First-principles data

When PbWO4 (I41/a) (on the lattice of CaWO4) is calculated with HSE06 hybrid DFT, the computed band gap E_g is 3.7 eV. Measurements on unstrained PbWO4 (I41/a) find an optical gap of 3.8 eV (Urbach fit of room-temperature absorption edge).

When Bi2 Nb1 Ti3 V2 (No. 107) is calculated with HSE06 hybrid DFT, the computed band gap E_g is 0.0 eV.

When As1 Ir2 Sb1 Se2 (No. 4) (-0.75% uniaxial strain parallel to [001]) is calculated with r2SCAN meta-GGA, the computed band gap E_g is 1.3 eV.

We ran DFT (PBEsol) on Cu1 Mg1 Ni1 Sn1 (No. 216) and found that its computed band gap E_g is 0.0 eV.